Simulation summary

crystal	space group	system	measured	theory	remark	result
Pb₄SnS₄Se	R3̄m, No. 166	-	-	DFT (PBEsol)	-	B0 58 GPa
Ge2PtSe2S4	Cm	-	-	DFT-LDA	doubtful: it includes the strain energy of another functional's geometry	formation energy referenced to the C2/m phases of Ge₂PtS₆ and Ge₂PtSe₆ 10.62 meV atom⁻¹
tantalum(V) oxide (Ta₂O₅)	Cmmm, No. 65	+2.4% biaxial strain parallel to (100)	unstrained Ta2O5 (phase not stated): band gap = 4.0 eV	MVS	-	calculated electronic band gap 2.9 eV
delafossite silver aluminum oxide	R3̄m, No. 166	-0.5% biaxial strain parallel to (0001)	unstrained AgAlO2 (P63/mmc): volume = 11.09 Å³/atom (diffraction)	LAK	-	mean atomic volume 11 A^3/atom
LiGeNO	Pmmn, No. 59	-	-	DFT (PBEsol)	-	minimum optical phonon frequency ω_min at the Γ point (imaginary modes negative) 182.6 cm-1; direction-averaged optical dielectric constant 5.246; n∞ (orientational average) 2.290
SnB₂TiSe₆	R3̄, No. 148	-	-	DFT (r2SCAN)	without LO-TO splitting	highest phonon wavenumber at q = 0 (without LO–TO splitting) 706 cm-1
Ba₂SrCa	F4̄3m, No. 216	-	-	MACE-MPA-0 (machine-learned potential)	-	B0 11 GPa
Cd₃Te₂Cl₂	I2₁3, No. 199	-	-	DFT (PBEsol)	-	single-crystal elastic constant C44 8.17 GPa; Hill-averaged Poisson ratio 0.300; longitudinal sound velocity vl (polycrystalline) 2.119 km/s; transverse elastic wave velocity in the polycrystal 1.132 km/s; Debye temperature ΘD from the average sound velocity 123.0 K